Experiment gives Li2MgGeO4 (orthorhombic Pmn2_1, Pmn21) a band gap of 5.47 eV (powder, 300 K, diffuse reflectance spectroscopy). We ran HSE06 hybrid DFT on Li₂MgGeO₄ in Pc, no. 7 and found that its calculated E_gap is 5.90 eV.

When Li₃Ga₂ in R-3m, no. 166 is calculated with r2SCAN meta-GGA, the plasma energy ħω_p (r2SCAN) is 5.70 eV, the r2SCAN resistivity of a square wire of width 8 nm at room temperature is 27.1 μΩ cm, the electron-phonon resistivity at 77 K in the Ziman approximation is 1.77 μΩ cm, the τ_Drude (300 K, r2SCAN) is 12.2 fs, the temperature coefficient of the phonon-limited resistivity at room temperature in r2SCAN is 0.380 % per K and the ratio of the largest to the smallest principal resistivity calculated with r2SCAN is 1.41.

We ran r2SCAN's bands fitted to HSE06's (with spin-orbit coupling) on MgCdZn₂Te₄ in I-4, no. 82 (temperature: 900, bands: hse06, carriers: holes, doping: 19) and found that its Eg of the adopted band structure in HSE06 with spin-orbit interaction is 1.97 eV.

We ran r2SCAN+rVV10 on a (110) slab of HgIn₂GeAs₄ in I-42m, no. 121 and found that its surface energy σ is 0.65 J m-2.

We ran r2SCAN+rVV10 on MgV8O20 in Pm and found that its average volume per atom is 12.2 Å³/atom.

We ran r2SCAN meta-GGA on a (104) slab of Zr₅Cd₃ in P4/mmm, no. 123 and found that its vacuum work function is 4.17 eV.

We ran r2SCAN meta-GGA on RbEr2Cu3S5 in Cmcm and found that its G is 37 GPa and its Young's modulus E is 93 GPa.

We ran PBEsol with the coupling to phonons on Y3Pd4 in R-3 and found that its linear specific heat coefficient is 8.15 mJ/(mol K²).

When BaSiN₂ in Cmce, no. 64 is calculated with HSE06 hybrid DFT, the total magnetic moment per atom is 0.00 Bohr magnetons per atom.

When Na₂Zn₂Si₂O₇ in Ama2, no. 40 is calculated with HSE06, without spin-orbit coupling, the calculated photodiode band gap is 5.27 eV.

When HfZrNiP in P21/m is calculated with the Boltzmann equation for a metal (r2SCAN, scaled by Ziman's formula, with PBEsol's spin-orbit correction), the phonon-limited resistivity at 77 K from the Ziman formula (r2SCAN, including any spin-orbit correction) is 5.40 μΩ cm.

We ran r2SCAN meta-GGA on a (131) slab of ZrNb₅C₆ in C2/m, no. 12 and found that its vacuum work function is 3.48 eV.

We ran DFT (PBEsol) on Sc₅SeS₅ in C2/m, no. 12 and found that its electron-phonon resistivity at 300 K is 27.7 μΩ cm.

We ran r2SCAN+rVV10 on a (30-32) slab of Mg₆GaGe₂ in P-62m, no. 189 and found that its surface energy σ is 0.93 J m-2.

When Gd₂WO₆ in P2₁2₁2₁, no. 19 is calculated with r2SCAN meta-GGA, the G is 61 GPa and the Young's modulus E is 161 GPa.

We ran rev-vdW-DF2 on K3Au3Sb2 in R-3m and found that its total magnetic moment per atom is 0.00 Bohr magnetons per atom.